Within MACE-MPA-0 (machine-learned potential), Y₄P₂Se₃ in P6̄m2, #187 (remark: without LO-TO splitting) is found to have a maximum zone-center phonon frequency (no LO-TO splitting) of 231 cm^-1. Li₄Na₂HgPb intermetallic in P4/mmm, #123 was studied in PET-OMAD-S (machine-learned potential) (remark: without LO-TO splitting), where its maximum zone-center phonon frequency (no LO-TO splitting) equals 301 cm^-1. A sheet of VSeTe (+1% uniaxial strain along a shortest lattice vector) was studied in r2SCAN+rVV10 (remark: doubtful), where its hole effective mass (harmonic mean over directions) equals 0.848 m_0. Within DFT (PBEsol), wurtzite BN (biaxially strained by +1.5% in the (0001) plane, cell otherwise fixed) (remark: without LO-TO splitting) is found to have a maximum zone-center phonon frequency (no LO-TO splitting) of 1099 cm^-1. In the lab, unstrained BN (hexagonal, AA' stacking, P63/mmc) shows a highest zone-centre phonon of 1366 cm⁻¹ (Raman spectroscopy). Sc₂GeHfO₇ in Cm, #8 was studied in DFT (PBEsol), where its ΔHf equals -3.01 eV per atom. Within DFT (PBE), ordered Sc₀.₄In₀.₂Al₀.₄N in C2/m, #12 is found to have a ΔHf of -1.09 eV per atom. Within HSEsol, ordered Cs₀.₅K₀.₅F in P4/mmm, #123 is found to have a calculated band gap of 6.87 eV. Within SevenNet-0 (machine-learned potential), Sr2SbTaO6 in P4/mmm is found to have a frequency of the lowest Γ-point optical mode (negative values denote imaginary frequencies) of -130.8 cm^-1. Within HSE06@PBE, GaAl₂BN₄ in P3m1, #156 (at a pressure of 12 GPa) is found to have a calculated min. direct gap of 5.232 eV. Within SCAN, GaB₂N₂P in P3m1, #156 is found to have a calculated min. direct gap of 1.504 eV. Within DFT (PBEsol), ordered AlAs₀.₅P₀.₅ in P3m1, #156 (remark: without LO-TO splitting) is found to have a maximum zone-center phonon frequency (no LO-TO splitting) of 413 cm^-1. La3Si2 in P4/mbm was studied in DFT (r2SCAN), where its volume equals 28.2 Å³/atom. the niobium rhenium molybdenum sulfide NbReMo₂S₈ in P6̄m2, #187 was studied in rVV10 (remark: without LO-TO splitting), where its maximum zone-center phonon frequency (no LO-TO splitting) equals 431 cm^-1. the europium gold aluminum germanide EuAu₃AlGe₆ in R3̄c, #167 was studied in PBE+U, where its magnetic moment per atom equals 0.65 μ_B/atom. Mg₂Ge₂N₃Cl₃ in R3, #146 (under biaxial strain of +2.4% in the (101̄0) plane) was studied in DFT (LDA), where its calculated band gap equals 1.54 eV. AuCu3-type ScIn₃ was studied in DFT (r2SCAN), where its volume equals 22.6 Å³/atom. When ScIn3 (Pm-3m) is measured, the volume is 22.18 Å³/atom (diffraction). the lead ruthenium oxide PbRu₃O₈ in C2/m, #12 was studied in GFN1-xTB (tight binding), where its bulk elastic modulus equals 130 GPa. the tin silicide SnSi₂ in I4/mmm, #139 was studied in LAK (remark: doubtful: it includes the strain energy of another functional's geometry), where its total energy with respect to the I4̄m2 structure equals 590.9 meV/atom. Within DFT (PBEsol), Pt3Ag in Cmmm (-1.5% uniaxial strain along [001], other dimensions held) is found to have a density of states N(E) averaged over approximately EF ± 0.2 eV of 0.857 states/eV per atom, an elastic strain energy of 4.725 meV/atom and a tension-positive uniaxial stress of -6.720 GPa. anatase-type ZrO₂ in I4₁/amd, #141 (under biaxial strain of +1% in the (001) plane) was studied in B3LYP, where its calculated band gap equals 5.75 eV. In experiments on ZrO2 (phase not stated), the band gap is 5.8 eV (gate oxide). MoCrGe₂S₂ in P2/m, #10 (under biaxial strain of -1.5% in the (001) plane) was studied in DFT (PBEsol), where its longest S bond length in the first coordination shell equals 2.332 Å and its εzz (z normal to the (001) plane) equals 1.537 %. Within DFT (PBE), wurtzite GaN in P6₃mc, #186 (biaxially strained by +1% in the (0001) plane, cell otherwise fixed) is found to have an ε∞ (isotropic average) of 5.876 and a static refractive index n(0) averaged over directions of 2.424. Experiment gives unstrained GaN (P63mc) an electronic permittivity of 5.3. Experiment gives unstrained GaN (wurtzite, P63mc) a refractive index of 2.33 (visible range). the barium niobium tin oxide Ba₂NbSnO₆ in P4/mmm, #123 was studied in DFT (PBE), where its ΔHf equals -2.45 eV per atom. Ag₃Zn₃Sn₂ intermetallic in Pm, #6 (biaxially strained by +1% in the (010) plane, cell otherwise fixed) was studied in DFT (r2SCAN) (remark: doubtful: the cell may not be fully relaxed), where its shortest Sn nearest-neighbour distance equals 2.922 Å and its longest Sn bond length in the first coordination shell equals 3.308 Å.